Computed values

PET-OMat-S (machine-learned potential) run on Al2 B1 In1 N4 [No. 6] finished: E_f = -0.67 eV per atom
GGA-PBEsol run on B2 N1 P1 [No. 156] finished: wavenumber of the lowest-lying optical phonon at the Brillouin zone centre (negative if imaginary) = 265.4 1/cm
SevenNet-l3i5+D3(BJ) (machine-learned potential) run on Al2 Ga1 In1 O6 [No. 146], +2% biaxial strain in the (0001) plane finished: total energy per atom referenced to zero strain = 10.93 meV atom⁻¹, mean in-plane stress (negative in compression) = 8.617 GPa
GGA-PBE run on LuZrPtAu3 [Cm] finished: volume per atom = 19.3 Å³ per atom
PET-MAD-S 1.6 (machine-learned potential) run on AgIn [R-3m], +3% biaxial strain in the (0001) plane finished: volume per atom = 21.3 Å³ per atom
r²SCAN run on EuSnN2 [P3m1], +1.6% biaxial strain in the (0001) plane, other dimensions held (remark: doubtful: the average over energy may be far from the value at the Fermi level itself, and can even change the other way) finished: near-Fermi-level density of states (DOS, window half-width ≈ 0.2 eV) = 0.661 states/eV per atom
rev-vdW-DF2 run on Bi1 Sb3 Sn2 Te8 [No. 8], +1.5% biaxial strain in the (100) plane finished: largest Te–ligand distance in the first coordination shell = 3.262 Å, lattice strain Δd/d0 of the (100) planes = -1.672 %
rev-vdW-DF2 run on ZrSi5C6 [R3] finished: theoretical minimum direct band gap = 1.906 eV
MACE-MPA-0 (machine-learned potential) run on Ge1 In1 O7 Si1 Y1 [No. 1] finished: wavenumber of the lowest-lying optical phonon at the Brillouin zone centre (negative if imaginary) = 99.72 1/cm
PET-OMat-S (machine-learned potential) run on V12AlSn3 [Pmmm], at 5 GPa finished: volume per atom = 14.5 Å³ per atom
PET-OMat-S (machine-learned potential) run on NiIn2TiO6 [P-6m2] (remark: without LO-TO splitting) finished: highest optical phonon frequency at Γ = 708 1/cm
GW (G0W0 from PBE) run on Se2 Si1 [No. 164] finished: theoretical electronic band gap = 1.01 eV; vs measured: Se2 Si1 (phase not stated): band gap 2.4 eV
CHGNet 0.3.0 (machine-learned potential) run on Ge2 Se2 Sn1 Te1 [No. 156], -0.75% uniaxial strain along [11-20] (remark: doubtful: it relaxed to a cell whose proportions differ from the given one's by over 8%) finished: total energy per atom referenced to zero strain = -16.20 meV atom⁻¹, σ (uniaxial, tension positive) = -0.147 GPa
LAK run on Al1 As1 In2 P2 [No. 156] (remark: doubtful: it includes the strain energy of another functional's geometry) finished: E_f = -0.48 eV per atom
GGA-PBEsol run on Ga1 P1 finished: volume per atom = 20.1 Å³ per atom; vs measured: volume 20.24 Å³/atom (diffraction)
GGA-PBE run on Bi1 Nb1 O8 Sr4 [No. 12] finished: volume per atom = 16.7 Å³ per atom